Computed values

compound & symmetry & theory & remark & result & experiment \\
\hline
Mg5ZnN4 & Pmmn & HSE06 hybrid DFT & - & calculated lowest direct bandgap 2.14 eV; density 3.33 g cm⁻³; energy relative to competing phases 101 meV atom⁻¹ & - \\
La₂O₂(O₂) & C2/m & HSE06 hybrid DFT & - & calculated lowest direct bandgap 5.44 eV & - \\
high-temperature cubic rubidium perchlorate & - & HSE06 hybrid DFT & - & calculated lowest direct bandgap 7.23 eV; calculated energy gap including spin-orbit interaction 7.23 eV & - \\
BaCuScS₃ & Cmcm & HSE06 hybrid DFT & - & calculated lowest direct bandgap 1.99 eV; calculated energy gap including spin-orbit interaction 1.76 eV & optical gap 2.06 eV (at an unstated temperature, by diffuse reflectance, on a powder), band gap 2.06 eV (powder, diffuse reflection spectroscopy) \\
TiSi2O6 & C2/c & HSE06 hybrid DFT & - & calculated lowest direct bandgap 5.26 eV & - \\
AgMg2AlTe4 & I-42m & HSEsol & - & calculated lowest direct bandgap 2.63 eV; calculated energy gap including spin-orbit interaction 2.39 eV; density 4.58 g cm⁻³; energy relative to competing phases 5 meV atom⁻¹ & - \\
Sr₂La₂O₅ & C2/c & HSE06 hybrid DFT & - & calculated lowest direct bandgap 4.61 eV & - \\
Cs₃LuI₆ & C2 & HSE06 hybrid DFT & - & calculated lowest direct bandgap 4.87 eV; calculated energy gap including spin-orbit interaction 4.57 eV & - \\
Cu₂Al₂Te₃Se & C2 & HSE06 hybrid DFT & - & calculated lowest direct bandgap 2.04 eV & - \\
CaIn₂P₂ & P6₃/mmc & HSE06 hybrid DFT & - & calculated lowest direct bandgap 1.29 eV; calculated energy gap including spin-orbit interaction 1.13 eV; density 4.45 g cm⁻³; energy relative to competing phases -56 meV atom⁻¹ & - \\
CuHg₂BS₄ & I4̄2m & HSE06 hybrid DFT & - & calculated lowest direct bandgap 1.51 eV & - \\
LuInO₃ & P6₃cm & r2SCANh & - & calculated lowest direct bandgap 3.31 eV; calculated energy gap including spin-orbit interaction 3.13 eV; density 8.34 g cm⁻³; energy relative to competing phases 30 meV atom⁻¹ & density 8.3 g/cm³ \\
ZrSi2O6 & C2/c & HSE06 hybrid DFT & - & calculated lowest direct bandgap 6.01 eV; density 3.37 g cm⁻³; energy relative to competing phases 70 meV atom⁻¹ & - \\
yttrium calcium oxyborate & Cm & HSE06 hybrid DFT & - & calculated lowest direct bandgap 6.33 eV & - \\
Y₂ZrO₅ & P2₁/c & HSE06 hybrid DFT & - & calculated lowest direct bandgap 5.53 eV & - \\
CdIn₂GeN₄ & I4̄2m & HSE06 hybrid DFT & - & calculated lowest direct bandgap 1.19 eV & - \\
HgSnS3 & P21/m & HSE06+D3 & - & calculated lowest direct bandgap 1.34 eV; density 6.07 g cm⁻³; energy relative to competing phases 37 meV atom⁻¹ & - \\
wurtzite-derived Mg₂SbN₃ & Cmc2₁ & HSE06 hybrid DFT & - & calculated lowest direct bandgap 2.77 eV; calculated energy gap including spin-orbit interaction 2.77 eV; density 4.38 g cm⁻³; energy relative to competing phases 43 meV atom⁻¹ & - \\
Sr2MgH6 & P-3 & HSE06 hybrid DFT & - & calculated lowest direct bandgap 4.17 eV & - \\
AgCuHgGeTe₄ & I4̄ & r2SCANh & - & calculated lowest direct bandgap 0.27 eV; density 6.56 g cm⁻³; energy relative to competing phases 4 meV atom⁻¹ & - \\
La₃ScS₆ & Pnnm & HSE06 hybrid DFT & - & calculated lowest direct bandgap 1.29 eV; density 4.63 g cm⁻³ & - \\
cadmium pyrophosphate & P1̄ & HSE06 hybrid DFT & - & calculated lowest direct bandgap 5.14 eV; density 4.78 g cm⁻³; energy relative to competing phases -21 meV atom⁻¹ & density 4.965 g/cm³ (288 K) \\
ordered Mg₀.₇₅Zn₀.₂₅O & I4/mmm & HSE06 hybrid DFT & - & calculated lowest direct bandgap 5.51 eV & - \\
rhombohedral aluminum carbide & - & HSE06 hybrid DFT & - & calculated lowest direct bandgap 2.90 eV & - \\
Hg₂Cd₂ZnSe₅ & I4̄m2 & HSE06 hybrid DFT & - & calculated lowest direct bandgap 0.78 eV & - \\
ZnIn₂SeS₃ & P2/m & HSE06 hybrid DFT & - & calculated lowest direct bandgap 2.18 eV & - \\
RbAu2AsS4 & I222 & HSE06 hybrid DFT & - & calculated lowest direct bandgap 1.89 eV & - \\
monazite-type terbium phosphate & - & HSE06 hybrid DFT & 4f levels left out & calculated lowest direct bandgap 7.80 eV; calculated energy gap including spin-orbit interaction 7.73 eV & - \\
CsCd₄P₃ & P4/mmm & HSE06 hybrid DFT & - & calculated lowest direct bandgap 1.20 eV & - \\
Zn₂NiTa₂O₈ & C2/c & HSE06 hybrid DFT & - & calculated lowest direct bandgap 5.09 eV; calculated energy gap including spin-orbit interaction 4.75 eV & - \\
La₃AgSnS₇ & P6₃ & HSE06+D3 & - & calculated lowest direct bandgap 3.08 eV; density 5.33 g cm⁻³; energy relative to competing phases 2 meV atom⁻¹ & density 5.158 g/cm³ (hexagonal, X-ray density) \\
NaScSnO₄ & Pmc2₁ & HSE06 hybrid DFT & - & calculated lowest direct bandgap 4.66 eV; density 5.00 g cm⁻³; energy relative to competing phases 6 meV atom⁻¹ & - \\